First-principles data

Within r²SCAN+rVV10, ordered Hg0.25Cd0.75Se (#121) is found to have a formation energy of -0.60 eV per atom.
Within r²SCAN+U, Nb3V5O20 (#1) is found to have a density of 3.60 g/cm³ and an energy above competing phases of 27 meV/atom.
Within r²SCAN, TiNb2Cu (#129) is found to have a phonon-limited resistivity at 300 K of 48.5 μΩ cm.
Within r²SCAN, Mg2OSe (Pmmn) is found to have a formation energy of -2.15 eV per atom.
Within r²SCAN+rVV10, CaPb2SnSe4 (#123) is found to have a density of 6.63 g/cm³, an energy above competing phases of 22 meV/atom, a cohesive energy of 3.84 eV/atom and a states at Fermi level of 0.00 per eV per atom.
K2BaYSe3Br (#11) was studied in r²SCAN, where its shear modulus equals 19 GPa and its Young's modulus equals 46 GPa.
A (1 0 1) slab of MgCd2As2 (#137) was studied in r²SCAN+rVV10, where its ionization energy equals 4.40 eV.
Within r²SCAN+U, Er3Ni2Sb3O14 (C2) (remark: 4f moments left out) is found to have a magnetic moment of 0.00 μB per atom.
Experiment gives Ga2O3 (β, C2/m) a bulk modulus of 202 GPa. Within r²SCAN, Ga2O3 (#148) is found to have a bulk modulus of 213 GPa.
Within r²SCAN, Cu11Zn3GeS15 (#8) (wavelength: 555, thickness: 200) is found to have a redness a* of 16, a yellowness b* of -11, a chroma C* of 19, a share of sunlight that a flat surface absorbs of 49 %, a transmittance of daylight through a film 200 nm thick of 9 % and a width of the hyperbolic range of photon energy of 0.00 eV.
Within r²SCAN, MgTi2N3 (#71) is found to have a bulk modulus of 250 GPa.
Within DD-RSH-CAM with spin-orbit coupling, RhBO3 (Cmcm) is found to have a calculated band gap of 4.07 eV.
Within strained cells' stresses (r²SCAN+rVV10), KSnSb (#186) (temperature: 600, bands: hse06, carriers: electrons, doping: 19) is found to have a longitudinal modulus, as AMSET was given it of 47 GPa.
PbVO3 (#74) was studied in r²SCAN+U, where its calculated band gap equals 1.73 eV.
Within Boltzmann equation in r²SCAN, KMgAlAs2 (#10) (temperature: 300) is found to have a mean lattice thermal conductivity at 300 K by the Boltzmann equation in r2SCAN of 4.70 W/(m K), a lattice thermal conductivity in r2SCAN at 300 K in the worst direction of 2.02 W/(m K), a ratio of the lattice thermal conductivity in r2SCAN at 300 K in the best direction to that in the worst of 3.4, a mean width of the phonons, as a share of their frequency, in r2SCAN at 300 K of 1.1 % and a share of the lattice thermal conductivity that is tunnelling between modes at 300 K by the Boltzmann equation in r2SCAN of 2.51 %.
Within r²SCAN, ZnSiO3 (#161) is found to have a static dielectric constant of 23.9.
A (0 1 0) slab of Ag2Cd2GaAsSe6 (#8) was studied in r²SCAN, where its surface energy equals 0.22 J/m².
Within r²SCAN, a (1 1 -1) slab of Ba3Al6Si2O16 (#1) is found to have a surface energy of 1.23 J/m².
Within GGA-PBEsol, Ti4Re3 (#139) is found to have a volume of 15.0 Å³ per atom.
Within HSE, GeSiB2As4O13 (P21) is found to have a volume of 17.3 Å³ per atom.
Measurements on TiTe2 (P-3m1) find a band gap of 0 eV (metallic, no gap). 1T-TiTe2 (#164) was studied in optB86b-vdW, where its calculated band gap equals 0.00 eV.
Within HSE, pseudobrookite Sc2TiO5 is found to have a calculated least direct gap of 5.01 eV.
Within GGA-PBEsol, half-Heusler FeZrTe is found to have a calculated least direct gap of 1.82 eV.
In the lab, Ba6Mg11F34 (P-1) shows a volume of 13.25 Å³/atom (diffraction). Within r²SCAN, Ba6Mg11F34 (#2) is found to have a volume of 13.2 Å³ per atom.